Simulation summary

| Crystal | Space group | Functional | Calculated bandgap [eV] | experiment |
|---|---|---|---|---|
| Sn2VO5 (tin vanadium oxide) | No. 12 | r2SCAN+U+rVV10 | 0.00 | - |
| Pb2TiO4 (lead titanium oxide) | No. 135 | DFT-HSE06 | 2.54 | - |
| SrIn2GeO6 | Ibca | DFT-r2SCAN | 2.05 | - |
| orthorhombic SrPbO3 | No. 62 | G0W0 with spin-orbit coupling | 1.55 | band gap 1.76 eV (optical) |
| MgMo2O4 (magnesium molybdenum oxide) | No. 227 | DFT-HSE06 | 2.59 | - |
| Mg3Fe2Ga4Te12 (magnesium iron gallium telluride) | No. 121 | DFT-HSE06 | 1.16 | - |
| KScTeS | No. 160 | G0W0 with spin-orbit coupling | 1.84 | - |
| CuPdO2 (copper palladium oxide) | No. 47 | r2SCAN+U | 0.00 | - |